Simulation summary

GGA-PBEsol gives a sheet of TaMn2S6 an a of 3.277 angstrom, a cell parameter along the b axis of 16.72 angstrom and a thickness between the outermost atoms of 3.017 angstrom.
r²SCAN predicts that In4Al3As4Sb3 [R3m] has an a of 4.328 angstrom and a c-axis lattice parameter of 74.58 angstrom.
r²SCAN gives a Sb substitutional on S (site 4 of 4) in MgPb₆S₇ [P-1] (1 of 14 replaced) an a of 5.944 angstrom, a cell parameter along the b axis of 7.229 angstrom, a c-axis lattice parameter of 9.358 angstrom, a mean dopant–neighbour distance over the 6 closest atoms of 3.022 angstrom and a per-atom volume change ΔV/V0 of 1.388 %.
r²SCAN gives Ca2AlGeP [P21/m] an a of 6.619 angstrom, a cell parameter along the b axis of 4.223 angstrom and a c-axis lattice parameter of 8.526 angstrom.
r²SCAN predicts that a Ge substitutional on C in Nb₄AlSnC₂ [P-6m2] (1 of 8 replaced) has an a of 3.233 angstrom, a c-axis lattice parameter of 13.90 angstrom, a mean dopant–neighbour distance over the 6 closest atoms of 2.423 angstrom and a per-atom volume change ΔV/V0 of 3.405 %.
GGA-PBEsol predicts that As substituting for Ge in Mn2Ge [P63/mmc] (16.7% As) has an a of 4.099 angstrom, a c-axis lattice parameter of 4.971 angstrom, a mean dopant–neighbour distance over the 11 closest atoms of 2.541 angstrom and a per-atom volume change ΔV/V0 of -0.639 %.
r²SCAN+D3(BJ) gives Hf2S2SeTe [P1] an a of 3.725 angstrom, a cell parameter along the b axis of 6.464 angstrom and a c-axis lattice parameter of 13.17 angstrom.
In experiments on RbPO3 (P21/c), a = 6.479 Å (printed as c of the P21/n cell, on the paper's own axes). HSE gives RbPO₃ [P2₁/c] an a of 6.581 angstrom, a cell parameter along the b axis of 4.276 angstrom and a c-axis lattice parameter of 13.32 angstrom.